Computed values

1. ZrSnTe4(110) surface [No. 74], slab thickness = 11.2 Å: DFT-r2SCAN CBM depth below vacuum 5.25 eV
2. alpha-ZrI2 [P21/m], sheet, 1 layer: r²SCAN+D3(BJ) CBM depth below vacuum 3.78 eV
3. Cd4HgTe5(010) surface [No. 8], slab thickness = 6.9 Å: DFT-PBEsol CBM depth below vacuum 3.84 eV
4. ZnWN2(11-20) surface [No. 194], slab thickness = 4.3 Å: r²SCAN+SOC CBM depth below vacuum 3.89 eV
5. Ca2LuSbO6(11-20) surface [No. 148], slab thickness = 11.4 Å: DFT-HSE06 CBM depth below vacuum 2.68 eV
6. NpSeO5 [P21/m], sheet, 2 layers: r²SCAN+D3(BJ) CBM depth below vacuum 5.69 eV
7. CaLa2ZrO6(010) surface [No. 14], slab thickness = 12.0 Å: r²SCAN+D3(BJ)-ATM CBM depth below vacuum 1.74 eV
8. La2Ti2O7(110) surface [No. 12], slab thickness = 5.8 Å: HISS CBM depth below vacuum 1.82 eV
9. ZnTa2O6(001) surface [No. 136], slab thickness = 9.2 Å: DFT-PBEsol CBM depth below vacuum 4.90 eV
10. Na2Li2CaBi2(11-20) surface [No. 166], slab thickness = 4.9 Å: DFT-r2SCAN CBM depth below vacuum 2.60 eV
11. CsRb3Au4(10-10) surface [No. 166], slab thickness = 8.3 Å: AM05 CBM depth below vacuum 2.08 eV
12. MgZn4O5(010) surface [No. 71], slab thickness = 8.5 Å: HISS CBM depth below vacuum 2.57 eV [lab value: Zn0.8Mg0.2O (P63mc): electron affinity = 3.7 eV (film, UPS and UV-vis Tauc gap)]
13. SrSnS2 [P21/m], (100) surface, 8.4 Å film: HISS CBM depth below vacuum 2.95 eV
14. La2FePdO6(11-20) surface [No. 148], slab thickness = 5.6 Å: HISS (remark: not the ground state) CBM depth below vacuum 4.99 eV
15. K2MnI5 [I4mm], (100) surface, 4.2 Å film: DFT-HSE06 CBM depth below vacuum 5.52 eV
16. Pb4CdS5(110) surface [No. 79], slab thickness = 12.9 Å: TM CBM depth below vacuum 3.04 eV
17. SnI2O6F2, sheet: HISS CBM depth below vacuum 2.75 eV
18. Bi2Sb2Te3(11-20) surface [No. 166], slab thickness = 8.7 Å: DFT-r2SCAN CBM depth below vacuum 4.16 eV
19. CaLa2HfO6(010) surface [No. 14], slab thickness = 9.0 Å: HISS+SOC CBM depth below vacuum 1.68 eV
20. Na2Li2PbSb2(10-11) surface [No. 166], slab thickness = 8.4 Å: HISS+SOC CBM depth below vacuum 3.20 eV
21. La3AgO6(110) surface [No. 10], slab thickness = 9.5 Å: DFT-PBEsol CBM depth below vacuum 4.32 eV
22. MgGeF4 [No. 1], 2D sheet, 2-layer stack: HLE16 CBM depth below vacuum 2.40 eV
23. HfPtS3Se, P substituting for Se in a sheet, 25% P: DFT-r2SCAN (remark: doubtful) CBM depth below vacuum 5.49 eV
24. BaTiS4 [C2/c], (001) surface, 13.9 Å film: SCAN+rVV10 CBM depth below vacuum 3.85 eV
25. SnGe2(001) surface [No. 141], H-terminated 9.0 Å slab: HISS (remark: doubtful: this k-mesh is coarse for a metal) CBM depth below vacuum 3.75 eV
26. BaSr2Sc2O6(101) surface [No. 139], slab thickness = 4.0 Å: HSEsol CBM depth below vacuum 1.33 eV
27. In3P2As [Cc], (010) surface, 12.6 Å film: DFT-HSE06 CBM depth below vacuum 3.87 eV
28. Cu2GeSSe2 [Cmc21], (100) surface, 17.3 Å film: BLYP CBM depth below vacuum 4.07 eV
29. Ag2HgI4(101) surface [No. 121], slab thickness = 17.0 Å: DFT (LDA) CBM depth below vacuum 4.56 eV
30. PdZnF6(11-20) surface [No. 148], slab thickness = 10.0 Å: DFT-PBEsol CBM depth below vacuum 7.77 eV
31. CaO2(001) surface [No. 71], slab thickness = 11.4 Å: HSEsol CBM depth below vacuum 1.01 eV
32. CsNa2Bi [Fm-3m], (110) surface, 8.6 Å film: DFT-r2SCAN CBM depth below vacuum 2.76 eV